Simulation summary

formula	space group	case	method	result	experiment
La2FeGaO6	R-3	-	GGA-PBE	volume 12.3 Å³ per atom	-
ordered Sn0.5Ge0.5N	Ima2	-	GGA-PBEsol	hole mass (harmonic mean over directions) 0.629 m_e	-
Li4TaCo3O8	R-3m	-	vdW-DF2	energy of formation -2.14 eV per atom	-
Ti4N4SO	Cm	-	MACE-MPA-0+D3(BJ) (machine-learned potential)	volume 16.7 Å³ per atom	-
MgZn5Te6	Pmm2	-	GGA-PBEsol	bulk modulus 47 GPa	-
ordered Sn0.5Si0.5O2	P21/c	+1.2% biaxial strain in the (001) plane	revPBE+D3	theoretical smallest direct gap 1.897 eV	-
WVO4	Cmmm	spins ferromagnetic	r²SCAN	net moment 0.37 μB per atom	-
BaMn4Sb12	Im-3	-	GGA-PBE	lattice constant a 9.388 Å	-
TaMo3S5Te3	Pm	+1.6% uniaxial strain along [100]	r²SCAN+D3(BJ)	lattice constant a 5.874 Å; lattice constant b 3.229 Å; lattice constant c 13.32 Å; density 6.651 g/cm³; mean distance to the nearest neighbour 2.497 Å; shortest distance from S to its first shell of neighbours 2.387 Å	-
MnGe3S2Se2	Imm2	-	GGA-PBE	net moment 0.62 μB per atom	-
ordered Ge1.5Si0.5C	P3m1	at 3 GPa	DFT-LDA	volume 13.9 Å³ per atom	-
ordered Cd0.5Zn0.5Te0.5Se0.5	R3m	+3.6% shear strain between [1-100] and [0001]	GLLB-SC	hole mass (harmonic mean over directions) 0.224 m_e	-
Ge3TiO8	P2/m	-	DFT-LDA	theoretical band gap 1.24 eV	-
Nb2TiWO8	Cm	-	DFT-LDA	density of states within about 0.4 eV of the Fermi level 0.355 states/eV per atom	-
tin dioxide (SnO2)	I4/m	+1.6% uniaxial strain along [001], other dimensions held	GGA-PBE	energy relative to the unstrained cell 2.919 meV/atom; uniaxial stress, positive in tension 3.988 GPa	-
B2 LaMg	Pm-3m	-	PET-MAD-S 1.6 (machine-learned potential)	volume 31.6 Å³ per atom	volume 31.29 Å³/atom (diffraction)